First-principles data

| Compound | Symmetry | Case | Functional | Remark | Result | experiment |
|---|---|---|---|---|---|---|
| Pd6EuSi6 | Ibam, orthorhombic | - | PBE+U | - | largest local magnetic moment (spin contribution) 6.710 μB | - |
| Fe3Eu4C6 | R-3m, rhombohedral | - | PBE+U | - | largest local magnetic moment (spin contribution) 6.870 μB | - |
| Cr2Hf4K2O13 | C2/m, monoclinic | - | PBE+U | - | largest local magnetic moment (spin contribution) 2.140 μB | - |
| Co3O4 | Fd-3m | +0.8% biaxial strain in the (111) plane | PBEsol | - | largest local magnetic moment (spin contribution) 2.188 μB; strain-induced change in total energy 1.141 meV per atom; mean in-plane stress σ_∥ (positive = tensile) 2.787 GPa | unstrained Co3O4 (Fd-3m): ordered moment = 3.25 μB (for Co, 4.2 K, Co2+ site) |
| Co4SrO7 | C2/c, monoclinic | - | r2SCAN | - | largest local magnetic moment (spin contribution) 2.770 μB | - |
| Ni2BaP2O8 | R-3, rhombohedral | - | r2SCAN | - | largest local magnetic moment (spin contribution) 1.710 μB | ordered moment = 2 μB (for Ni, 4.2 K, neutron diffraction) |
| Cr4Bi2O9 | Pbam, orthorhombic | - | r2SCAN | - | largest local magnetic moment (spin contribution) 2.930 μB | - |
| manganous sulfide (MnS) | P6_3/mmc, hexagonal | - | HSEsol | - | largest local magnetic moment (spin contribution) 4.283 μB | MnS (α, Fm-3m): ordered moment = 5 μB (for Mn, low temperature, neutron diffraction) |
| InFeBi2O6 | R3, rhombohedral | - | LDA+U | - | largest local magnetic moment (spin contribution) 4.134 μB | - |
| HfCrNi2B2 | P-62m | - | PBE | - | largest local magnetic moment (spin contribution) 1.190 μB | - |
| KCo2In9 | P6/mmm | - | PBE | - | largest local magnetic moment (spin contribution) 0.000 μB | - |
| AuV4O10 | C2/m, monoclinic | - | PBE+U | - | largest local magnetic moment (spin contribution) 0.990 μB | - |
| chromous iodide (CrI2) | P2_1, monoclinic | -1% uniaxial strain along [100] | LDA | - | largest local magnetic moment (spin contribution) 3.877 μB | unstrained CrI2 (Cmc21): ordered moment = 2.95 μB (for Cr, 8 K, time-of-flight neutron powder diffraction) |
| Fe4ZrP2 | P4_2/mnm, tetragonal | - | PBE | - | largest local magnetic moment (spin contribution) 1.350 μB | - |
| calcite-type FeBO3 | R-3c | spins ferromagnetic | HSE03 | - | largest local magnetic moment (spin contribution) 4.298 μB | FeBO3 (R-3c): ordered moment = 4.7 μB (for Fe, 77 K) |
| GeCr4O7 | P63 | - | r2SCAN | - | largest local magnetic moment (spin contribution) 3.420 μB | - |
| Fe2W4B | Fd-3m, cubic | - | PBE | - | largest local magnetic moment (spin contribution) 1.650 μB | - |
| CrCl6 | Im-3m, cubic | on the lattice of MoCl6 | LDA | doubtful: the smearing may have much effect on the result | largest local magnetic moment (spin contribution) 0.192 μB | - |
| iron trichloride (FeCl3) | Pm-3m, cubic | at 2 GPa | PBE | - | largest local magnetic moment (spin contribution) 3.563 μB | FeCl3 (R-3) at ambient pressure: ordered moment = 4.3 μB (for Fe, 4.2 K) |
| Ti2Cu2MnF14 | Cm, monoclinic | - | r2SCAN | - | largest local magnetic moment (spin contribution) 4.610 μB | - |
| rhodochrosite (manganous carbonate) | R-3c, rhombohedral | - | PBE | - | largest local magnetic moment (spin contribution) 4.201 μB | ordered moment = 5 μB (calcite, for Mn) |
| barium manganese tetrafluoride (BaMnF4) | Cmc2_1, orthorhombic | on the lattice of BaCuF4 | PBE | - | largest local magnetic moment (spin contribution) 4.549 μB | unstrained BaMnF4 (Cmc21): ordered moment = 4.8 μB (for Mn, neutron diffraction) |
| FeNaKF4 | I4mm, tetragonal | - | r2SCAN | - | largest local magnetic moment (spin contribution) 3.355 μB | - |
| Au7Gd2Mg9Sr2 | P-4m2, tetragonal | - | PBE+U | - | largest local magnetic moment (spin contribution) 7.020 μB | - |
| RuLaCa2O6 | R-3, rhombohedral | - | PBE | - | largest local magnetic moment (spin contribution) 1.559 μB | - |
| CoMnF2Cl2 | Cmmm, orthorhombic | - | PBE | - | largest local magnetic moment (spin contribution) 4.282 μB | - |
| AlFeBi2O6 | R3, rhombohedral | +0.75% uniaxial strain along [0001] | PBEsol | not the ground state | largest local magnetic moment (spin contribution) 3.950 μB; strain-induced change in total energy 0.226 meV per atom; σ_uniaxial (tensile > 0) 1.156 GPa | - |
| Ag3V6O13 | C2/m, monoclinic | - | r2SCAN | - | largest local magnetic moment (spin contribution) 1.520 μB | - |
| CoLiF4 | P2_1/c, monoclinic | spins ferromagnetic | r2SCAN | - | largest local magnetic moment (spin contribution) 3.084 μB | CoLiF4 (P21/c): ordered moment = 3.62 μB (for Co, at 2 K, by neutron diffraction, on a powder) |
| KMnH3 | Pm-3m | - | PW91 | - | largest local magnetic moment (spin contribution) 4.006 μB | - |
| Pb2FeTaO6 | Fm-3m | spins ferromagnetic | revTPSS | - | largest local magnetic moment (spin contribution) 4.043 μB | Pb2FeTaO6 (alloy, R3m): ordered moment = 3.08 μB (for Fe, 10 K, neutron powder diffraction) |
| VZrHf2O8 | Cmmm, orthorhombic | -3.6% biaxial strain in the (001) plane | PBEsol+U | - | largest local magnetic moment (spin contribution) 0.976 μB | - |